First-principles data

chalcopyrite GaCuS2 in I-42d, No. 122 by LDA → isotropic shear modulus 41.3 GPa, polycrystalline elastic modulus E 108 GPa, isotropic transverse contraction ratio 0.313, C11 130 GPa, C12 78.9 GPa, C13 79.6 GPa
WZnBa2O6 in Fm-3m, No. 225, on the r2SCAN structure by CAM-B3LYP → theoretical bandgap energy 7.6 eV
Bi2Hg3S2Cl8 in C2/m by LDA → E_form -0.9 eV/atom
orthorhombic CaBr2 by HSE06 → a-axis lattice constant 6.647 Å, b-axis length 6.956 Å, cell parameter along the c axis 4.375 Å [measured: a = 6.584, b = 6.871, c = 4.342 Å (diffraction, on the paper's own axes)]
antifluorite PbMg2, on the r2SCAN structure by G₀W₀@r2SCAN → theoretical lowest direct bandgap 0.77 eV
Y-123 (Cu3YBa2O7) by BLYP → longitudinal sound velocity 5.08 km/s, v_T 2.81 km/s, θ_Debye 377 K [measured: longitudinal speed of sound 4.2 km/s (ceramic, 300 K), transverse speed of sound 2.6 km/s (ceramic, 300 K), Debye temperature 430 K (calorimetric, low-temperature limit; optimal oxygen content, O7-δ)]
TiCaSiO5 in C2/c, No. 15 by vdW-DF2 → C33 232 GPa, C44 53.1 GPa, C66 66.6 GPa
AlNb2C MAX phase in P63/mmc, No. 194 by rev-vdW-DF2 → a-axis lattice constant 3.108 Å, cell parameter along the c axis 13.888 Å [measured: a = 3.1, c = 13.8 Å (MAX phase)]
AlB2-type CrB2 by revPBE → volume 8 Å3/atom [measured: volume 7.82 Å³/atom (diffraction)]
marcasite-type RuSb2 by r2SCAN0 → theoretical bandgap energy 1.2 eV [measured: band gap 0.33 eV (electrical transport)]
L21 GaHfPd2 by HSE06 → magnetization M 0.0 μB/atom
Cu3Au-type Cu3Pt by r2SCAN+D4 → E_form -0.2 eV/atom [measured: formation enthalpy -43.2 kJ/mol]
cubic Laves phase Pt2Gd by HSE06+D3 (remark: in its own antiferromagnetic order) → magnetization M 0.0 μB/atom [measured: saturation moment per atom 2.26 μB]
L12 PtFe3 by PBE0 → spin magnetic moment of Fe 3.34 Bohr magnetons, spin magnetic moment of Pt 0.28 Bohr magnetons [measured: ordered moment 2.7 μB (Cu3Au type, for Fe, 4.2 K, atomically ordered), ordered moment 0.5 μB (Cu3Au type, for Pt, 4.2 K, atomically ordered)]
stibnite-type Bi2S3 by r2SCAN+rVV10 → ε(0) 65 [measured: static permittivity 100 (single crystal)]
filled skutterudite Fe4CeP12 in Im-3, No. 204 by OFR2 → a-axis lattice constant 7.756 Å [measured: a = 7.792 Å (filled skutterudite, X-ray diffraction)]
B1 NaBr, on the r2SCAN+rVV10 structure by an optimally tuned hybrid with spin-orbit coupling → theoretical lowest direct bandgap 7.43 eV [measured: band gap 7.1 eV]
rutile CrO2 in P42/mnm by r²SCAN → a-axis lattice constant 4.405 Å [measured: a = 4.41, c = 2.91 Å (tetragonal)]
rutile-type CoF2 by r2SCAN+U → volume 12 Å3/atom [measured: volume 11.69 Å³/atom (diffraction)]
Re2P in Pnma, No. 62 by r2SCAN+rVV10 → E_form -0.3 eV/atom
monazite NdPO4 by PBE → C33 159 GPa, C44 51.2 GPa, C66 49.8 GPa
perovskite CuKF3 in I4/mcm, No. 140 by r2SCAN+U → spin magnetic moment of Cu 0.79 Bohr magnetons [measured: ordered moment 0.54 μB (tetragonal polytype, I4/mcm, for Cu)]
UAl3 in Pm-3m by AM05 (remark: in its own antiferromagnetic order) → magnetization M 0.0 μB/atom
trirutile-type Ta2MgO6 by HSE06+D3 → E_form -3.0 eV/atom